Simulation summary

When strontium iodide (SrI₂) [P6̄2m] is calculated with PBEsol, the atomic volume is 36.3 Å³/atom. In experiments on SrI2 (Pbca), the volume is 41.45 Å³/atom (diffraction).
We ran HSE06+D3 on ScInS₃ [P2₁/m] and found that its unit-cell parameter a is 6.475 angstrom, its b-axis lattice constant is 3.847 angstrom, its c-axis lattice parameter is 10.04 angstrom, its ρ is 3.438 g/cc, its average nearest-neighbour interatomic distance is 2.462 angstrom and its β (conventional cell) is 98.82 degrees.
When MoMnFeAl [P4mm] (+1.2% (100) biaxial strain) is calculated with PBEsol (remark: without LO-TO splitting), the ω_max(Γ) is 368 1/cm.
When Au₂Cu₂Sn [I4mm] is calculated with LDA, the near-Fermi-level density of states (DOS, window half-width ≈ 0.2 eV) is 0.235 states/eV per atom.